HSE06 gives Ti$_{2}$Cu$_{3}$ (I4/mmm) (biaxially strained by +0.5% in the (001) plane) (remark: doubtful: the k-mesh, or the interpolation on it, may be too coarse) a maximum local spin moment of 0.601 μB.

mTASK gives RbCr$_{5}$S$_{8}$ (C2/m) (biaxially strained by +1.5% in the (001) plane) a maximum local spin moment of 3.429 μB.

HSE06 gives PbPr₂Sc₂O₇ (I4/mmm, No. 139) (at p = 6 GPa) a maximum local spin moment of 1.900 μB.

LDA gives VTe (vanadium monotelluride) (Cmcm) a maximum local spin moment of 1.891 μB.

HSE12s gives Ba$_{3}$NiO$_{4}$ (R$\bar{3}$c) a maximum local spin moment of 1.594 μB.

LDA predicts that O (oxygen) (P4$_{1}$2$_{1}$2) has a maximum local spin moment of 1.000 μB and an energy difference ΔE with respect to the C2/m phase of 6.08 meV per atom.

PBEsol+U predicts that a freestanding sheet of PuBr$_{3}$ (plutonium(III) bromide) has a maximum local spin moment of 5.106 μB.

HSE06 gives double perovskite LiLa$_{2}$RuO$_{6}$ a maximum local spin moment of 2.125 μB. As measured, LiLa2RuO6 (P21/c) has an ordered moment of 2.2 μB (powder, for Ru, neutron diffraction).

HSE06 predicts that Sr₂FeMoO₆ (strontium iron molybdenum oxide) (P4/mmm, No. 123) (remark: doubtful) has a maximum local spin moment of 4.169 μB.

r²SCAN predicts that Pb$_{2}$CoTeO$_{6}$ (R$\bar{3}$) (ε_[0001] = +2.4%, uniaxial) has a maximum local spin moment of 2.698 μB, an energy difference ΔE with respect to the unstrained lattice of 3.702 meV per atom and a uniaxial stress (+ tensile, − compressive) of 3.964 GPa. Measurements on Pb2CoTeO6 (P21/c) find an ordered moment of 2.43 μB (for Co, at 5 K, by neutron diffraction, on a powder).

PBEsol+SOC predicts that W2Fe3Si (P63/mmc) (spins parallel) has a maximum local spin moment of 1.362 μB and a largest single-atom μ$_{orb}$ (magnitude) of 0.099 μB.

SCAN predicts that Zr$_{2}$TiVS$_{8}$ (P$\bar{3}$m1) (under an applied pressure of 1 GPa) has a maximum local spin moment of 1.248 μB.

HSE06 predicts that Mn$_{3}$N$_{2}$ (trimanganese dinitride) (I4/mmm) (ε_[001] = +3%, uniaxial) (remark: not the ground state) has a maximum local spin moment of 3.428 μB. Measurements on unstrained Mn3N2 (I4/mmm) find an ordered moment of 3.4 μB (for Mn, 11 K, neutron powder diffraction).

v2-sregTM predicts that V$_{3}$Se$_{2}$Te$_{4}$ (P$\bar{6}$m2) has a maximum local spin moment of 1.159 μB.

SCAN+rVV10 predicts that MoF3 (Pm-3m) has a maximum local spin moment of 2.586 μB. As measured, MoF3 (distorted ReO3 type, R-3c) has an ordered moment of 3 μB (for Mo).

HLE16 gives CsInVCl6 (P312) (spins up-up-down-down) a maximum local spin moment of 2.881 μB.